HfZrCu2SnSiP2 (space group Pmm2), 1 + 1 superlattice; optB88-vdW; density of states within about 0.4 eV of the Fermi level 0.186 states/eV per atom
Hf4Cr2ZnCd (space group Pmmm, #47), 2/2 superlattice; DFT-r2SCAN; density of states within about 0.4 eV of the Fermi level 0.957 states/eV per atom
ordered Zr0.5Ti0.5O2 (space group Pmma, #51), 2/2 superlattice; DFT-PBEsol; volume 12.8 Å³/atom
hcp Al; GW (G0W0@PBEsol); density of states within about 0.4 eV of the Fermi level 0.408 states/eV per atom
B2AsP (space group P-4m2, #115), 4/4 superlattice; DFT-r2SCAN; volume 12.7 Å³/atom
Zn2TaN3 (space group Cmc21); PET-OMAD-S (machine-learned potential); formation energy -0.61 eV/atom
AuIn2 (space group P6_3/mmc, #194); HSE12s; volume 23.1 Å³/atom; vs expt.: AuIn2 (Fm-3m): volume 22.91 Å³/atom (diffraction)
PtAg5 (space group P4/mmm); rSCAN; density of states within about 0.4 eV of the Fermi level 0.330 states/eV per atom
CdGeN2 (space group I-42d, #122); PBEsol+D3(BJ) (remark: doubtful); hole mass (harmonic mean over directions) 1.105 m_e
Ba2SrMgSe4 (space group P2/m, #10); BEEF-vdW (remark: doubtful); mean electron effective mass 0.45 m_e
BaSr2TeSe2 (space group Cc); mBJ; hole mass (harmonic mean over directions) 0.555 m_e
CoAuCuIn (space group P4_2/mmc, #131); mBEEF (remark: not the ground state; doubtful); density of states within about 0.4 eV of the Fermi level 0.719 states/eV per atom
AgAuIn4 (space group P-6m2), 3 + 3 superlattice; DFT-HSE06; volume 22.9 Å³/atom
CeAuSbBi (space group Pmm2, #25); PBEsol+D3(BJ); net magnetic moment 0.13 μB/atom
Sc2Te3 (space group I4_1md, #109); DFT-PBEsol (remark: doubtful); hole mass (harmonic mean over directions) 0.769 m_e
Pd6SnPb (space group R-3m, #166), 2/2 superlattice; PET-MAD-S 1.6 (machine-learned potential); bulk modulus 131 GPa